DFT results

compound, symmetry, system, experimental value, method, result
Hf₄CuSi, P4/mcc, "zirconium at the hafnium position, substitution level 1/16", -, r2SCAN, density of states within about 0.4 eV of the Fermi level 0.898 states/eV per atom
scandium orthoniobate (ScNbO₄), Pnc2, "tantalum at the niobium position, substitution level 1/8", "undoped ScNbO4 (monoclinic wolframite-type, P2/c): band gap = 4.8 eV (powder, UV-vis diffuse reflectance)", HSE06, calculated widest gap near the Fermi level 4.915 eV; calculated gap between filled and empty levels 4.915 eV
Ti₈C₅, R3̄m, "tin at the titanium position (3-fold site), substitution level 1/16", -, r²SCAN+SOC, density of states within about 0.4 eV of the Fermi level 0.448 states/eV per atom
K5HBr4, I4/mmm, "(001) surface, 16.0 Å film", -, r2SCAN, electron affinity 0.9 eV